DFT results

compound	space group	theory	K0 [GPa]	observed
monoclinic BaF5Y	C2/c	DFT (r2SCAN)	78	-
monoclinic O2Ru	P21/c	DFT (r2SCAN)	255	O2Ru (P42/mnm): bulk modulus = 270 GPa
hexagonal GaSiSr	P63/mmc	DFT (r2SCAN)	58	-
PdPtZn	Cmmm	DFT (r2SCAN)	194	-
tetragonal O3SrZr	P4/mbm	DFT (r2SCAN)	157	O3SrZr (Pnma): bulk modulus = 157 GPa (powder, quoted from McKnight et al. and Knight and Bull)
Zn4MnTe4Se	I-4	r2SCAN+rVV10	53	-
cubic Ca6RhSr2	Fm-3m	DFT (r2SCAN)	17	-
Co3Ni4	I4/mmm	DFT (r2SCAN)	222	-
tetragonal Al2IrLaPt	P4/nmm	DFT (r2SCAN)	132	-
YNiP	P-6m2	DFT (r2SCAN)	133	-
monoclinic AsBiSb2Y4	P2/m	r2SCAN+rVV10	68	-
Ti4NbIn5	P4/mmm	DFT (r2SCAN)	100	-